Calculated properties

formula & symmetry & case & functional & remark & result & expt. \\
\hline
HfSSe & - & two-dimensional structure & r2SCAN meta-GGA & - & VBM depth below vacuum 6.14 eV & - \\
Cd2SiO4 & I-42d & on the lattice of Zn2SiO4 & HSE06@PBE & - & calculated band gap 3.34 eV & - \\
orthorhombic IIn & Cmcm, #63 & at 1.5 gigapascals & HSE06@PBE & - & calculated band gap 1.31 eV & - \\
monoclinic AlGaP$_{2}$ & Cm, #8 & ε$_{biax}$ = -0.8% in the (001) plane & GFN1-xTB (tight binding) & - & elastic strain energy 1.050 meV per atom; average in-plane normal stress (+ tensile, − compressive) -0.977 GPa & - \\
B2 RuTi & Pm$\bar{3}$m, #221 & - & DFT (PBE) & - & electronic DOS in a window of about ±0.2 eV centered on the Fermi energy 0.254 states/eV per atom; ⟨v$_{F}$⟩ 7.335 10⁵ m/s & - \\
tetragonal FeMnPt$_{6}$ & P4/mmm, #123 & - & MACE-MPA-0 (machine-learned potential) & - & Hill-averaged shear modulus G$_{H}$ 91.17 GPa; VRH Young's modulus 242.5 GPa; elastic stiffness c11 329.9 GPa; elastic stiffness c12 192.5 GPa; elastic stiffness c13 192.4 GPa; elastic stiffness c33 325.4 GPa & - \\
hexagonal AlN & P6$_{3}$/mmc, #194 & +1.5% [11$\bar{2}$0] uniaxial strain, lateral dimensions fixed & DFT (PBEsol) & without LO-TO splitting & top zone-centre optical mode 781 cm^-1 & AlN (F-43m): highest zone-centre phonon 646 cm⁻¹ (film, infrared spectroscopic ellipsometry) \\
Cr2Te3 & R-3 & +3.6% uniaxial strain along [0001] & DFT-LDA & doubtful & electronic DOS in a window of about ±0.2 eV centered on the Fermi energy 0.437 states/eV per atom; spin polarisation in the vicinity of the Fermi level 10.18 % & - \\
rhombohedral AsCd$_{2}$Cl & R$\bar{3}$m, #166 & - & DFT (PBE) & - & electronic DOS in a window of about ±0.2 eV centered on the Fermi energy 0.207 states/eV per atom; ⟨v$_{F}$⟩ 5.613 10⁵ m/s & - \\
monoclinic CoMnNi$_{6}$ & C2/m, #12 & - & DFT (PBE) & - & shortest Co–X distance (X in the first shell) 2.485 angstrom; longest Co–X distance (X = first-shell neighbor) 2.505 angstrom & - \\
cubic Cd$_{2}$O$_{4}$Sn & Fd$\bar{3}$m, #227 & - & DFT-LDA & doubtful: it includes the strain energy of another functional's geometry & enthalpy of formation -1.45 eV atom⁻¹ & - \\
rhombohedral BaTiO3 & R3m & +3% biaxial strain in the (0001) plane, other dimensions held & WC & - & electron band mass 2.10 m0 & unstrained BaTiO3 (phase not stated): electron mass 10 m_e (smallest effective mass, slightly oxygen-deficient) \\